Simulation summary

revTPSS predicts that VSiO4 (space group I41md) has a largest single-site spin moment (m_max) of 0.995 Bohr magnetons.
DFT-PBE gives FeAu₂Ni (space group P4/mmm) (remark: not the ground state; doubtful) a density of states within about 0.2 eV of the Fermi energy of 1.305 states/eV per atom.
SevenNet-0 (machine-learned potential) gives NbGeSb (space group P4/nmm) (+3% uniaxial strain along [110]) a volume per atom of 19.8 Å3/atom.
DFT-PBEsol gives LuAlO₃ (lutetium orthoaluminate) (space group R3c) (+1.6% biaxial strain in the (0001) plane) a CBM effective mass of 0.37 mₑ.
DFT-PBE gives FeCoGeSi (space group P2₁) a min. Si–1NN distance of 2.315 Å and a longest Si bond length in the first coordination shell of 2.881 Å.
PBE+D3 predicts that Li2PbAl (space group P4/mmm) has a volume per atom of 18.3 Å3/atom.
DFT-PBE predicts that WVS₄ (space group P6̄m2) (remark: doubtful: it includes the strain energy of another functional's geometry) has a ΔEf of -0.88 eV per atom.
DFT-PBE predicts that L12 MnNi3 (space group Pm-3m) (-0.75% biaxial strain in the (001) plane) has a volume per atom of 11.3 Å3/atom. As measured, unstrained MnNi3 (Pm-3m) has a volume of 11.60 Å³/atom (diffraction).
BLYP predicts that MnFePdNi₅ (space group Pmm2) (remark: doubtful: it includes the strain energy of another functional's geometry) has a ΔEf of -0.04 eV per atom.
DFT-PBEsol predicts that TaNbO₅ (space group P2/m) (-1% biaxial strain in the (010) plane) has a longest Ta bond length in the first coordination shell of 2.046 Å and a (010) out-of-plane strain of 0.327 %.
WC predicts that MgAg₃ (space group I4/mmm) has a calculated energy gap of 0.00 eV.
DFT-PBEsol predicts that Ge₃C (space group P4̄m2) has a single-crystal elastic constant C44 of 77.16 GPa, a Poisson's ratio (Voigt–Reuss–Hill average) of 0.255, an empirically estimated Vickers hardness of 9.389 GPa, a longitudinal wave velocity of the polycrystalline aggregate of 5.784 km/s, an aggregate shear-wave velocity VS of 3.316 km/s and an elastic-constant Debye temperature TD of 427.6 K.
PBE+D3(BJ) gives ordered W₀.₂₅Mo₀.₇₅S₂ (space group Cm) (+2% uniaxial strain along [010]) a longest W bond length in the first coordination shell of 2.415 Å and a mean ε_trans of -0.435 %.
DFT-PBE gives rock-salt SrO (space group Fm-3m) (at 5 GPa) a volume per atom of 16.7 Å3/atom. In the lab, SrO (Fm-3m) at ambient pressure shows a volume of 14.99 Å³/atom (diffraction).
DFT-PBE predicts that GaBP₂ (space group R3m) has a lattice parameter a of 3.545 Å, a unit cell dimension c of 17.73 Å, a density ρ of 3.677 g cm⁻³, a mean distance to the closest neighbouring atom of 2.084 Å, a min. Ga–1NN distance of 2.268 Å and a longest Ga bond length in the first coordination shell of 2.360 Å.
PW91 gives BeZnSe2 (space group P3m1) (+4.5% shear strain between [0001] and [11-20]) an energy difference ΔE with respect to the unstrained lattice of 3.959 meV per atom and a shear stress σs of 1.376 GPa.
optB88-vdW predicts that ZrWGa₆ (space group C2/m) (+2% biaxial strain in the (010) plane) has a density of states within about 0.2 eV of the Fermi energy of 0.343 states/eV per atom.
DFT-PBEsol gives NbTiCSi (space group P4/mmm) (at 4.5 GPa) a calculated energy gap of 0.00 eV.
PET-OMat-S (machine-learned potential) predicts that MgNiF4 (space group Cmmm) has a G_Hill of 38.90 GPa and a modulus of elasticity (Hill average) of 103.2 GPa.
HSE06@PBE gives In2GaBAs4 (space group I-4) a calculated energy gap of 1.14 eV.
DFT-PBEsol gives Ni8GeSi7 (space group Cm) a lattice parameter a of 11.12 Å, a lattice parameter b of 6.688 Å, a unit cell dimension c of 5.156 Å, a density ρ of 6.398 g cm⁻³, a mean distance to the closest neighbouring atom of 2.272 Å and an angle between the a and c axes of the conventional cell of 90.05 deg.
DFT-PBE gives LiRhAl₂ (space group Fm3̄m) (+1% biaxial strain in the (001) plane) a density of states within about 0.2 eV of the Fermi energy of 0.368 states/eV per atom and an average Fermi velocity of 8.109 10⁵ m/s.
DFT-PBEsol gives ordered AuCl₀.₅Br₀.₅ (space group Amm2) a density of states within about 0.2 eV of the Fermi energy of 0.201 states/eV per atom and an average Fermi velocity of 3.680 10⁵ m/s.
DFT (r2SCAN) gives Mn₃AlC (space group Pm3̄m) (at 5 GPa) a total magnetic moment per atom of 1.78 μB per atom. In experiments on Mn3AlC (Pm-3m), the net moment is 0.72 μB/atom (extrapolated to 0 K, from the saturation magnetisation, on an induction-melted alloy).
PET-OMat-S (machine-learned potential) predicts that ordered Mg₀.₂₅Zn₀.₇₅S (space group Pm) (-2.4% uniaxial strain along [010]) has a volume per atom of 20.7 Å3/atom.
PET-OMat-S (machine-learned potential) predicts that ordered Cd₀.₂₅Hg₀.₇₅Te (space group P4̄m2) (+4.5% shear strain between [100] and [001]) has a frequency of the lowest Γ-point optical mode (negative values denote imaginary frequencies) of 21.39 cm⁻¹.
DFT-PBE predicts that γ′-Fe₄C (space group Pm3̄m) (spins ferromagnetic) has a lattice parameter a of 3.780 Å, a density ρ of 7.238 g cm⁻³ and a mean distance to the closest neighbouring atom of 2.046 Å.
DFT-PBE predicts that PbAl₂HfO₆ (space group Imm2) (-1% biaxial strain in the (010) plane) has a calculated minimum vertical band gap of 3.454 eV.
SevenNet-0 (machine-learned potential) gives cubic barium metatitanate (at 4 GPa, started as Imma) a B0 of 177 GPa. As measured, BaTiO3 (cubic perovskite, Pm-3m) at ambient pressure has a bulk modulus of 200 GPa.
SevenNet-l3i5 (machine-learned potential) gives IrPtSi₂ (space group Pmn2₁) (+3% shear strain between [010] and [100]) an energy difference ΔE with respect to the unstrained lattice of 0.294 meV per atom and a shear stress σs of 0.433 GPa.
hybrid DFT (HSE06) predicts that ordered W₀.₂Mo₀.₈S₂ (space group Cm) (+3% biaxial strain in the (100) plane) has a calculated energy gap of 1.37 eV. Measurements on W0.2Mo0.8S2 (alloy, P63/mmc) find an optical gap of 1.82 eV (monolayer, PL emission energy, photoluminescence).
r2SCAN+rVV10 predicts that Mn₂P₂S₃Se₃ (space group R3) (-0.5% biaxial strain in the (0001) plane) has a (0001) out-of-plane strain of 0.239 %.